Computed values

| Compound | Space group | System | measured | Method | Remark | Volume [Å^3/atom] |
|---|---|---|---|---|---|---|
| ordered InP0.4As0.4Sb0.2 | R3m | - | - | DFT-LDA | - | 27.7 |
| aluminum tantalate | P-4m2 | - | AlTaO4 (C2/m): volume = 11.73 Å³/atom (diffraction) | DFT (r2SCAN) | - | 9.8 |
| ordered W0.25Mo0.75S2 | P-6m2 | +2% isotropic strain within the (0001) plane | - | GFN1-xTB (tight binding) | doubtful: it relaxed to a cell whose proportions differ from the given one's by over 8% | 18.2 |
| ordered Ge0.25Si0.75 | P2/m | +1.6% isotropic strain within the (001) plane | - | GFN1-xTB (tight binding) | - | 23.1 |
| SRO | Pnma | +1.2% isotropic strain within the (100) plane | unstrained SrRuO3 (Pnma): volume = 12.08 Å³/atom (diffraction) | DFT (r2SCAN) | - | 12.2 |
| germania | C2 | - | GeO2 (P42/mnm): volume = 9.22 Å³/atom (diffraction) | DFT (PBEsol) | - | 19.7 |
| Nb2CN | P4/mmm | - | - | DFT (PBEsol) | - | 10.7 |
| Ca2CrO4 | I4/mmm | +3% isotropic strain within the (001) plane | - | MACE-MPA-0 (machine-learned potential) | - | 12.6 |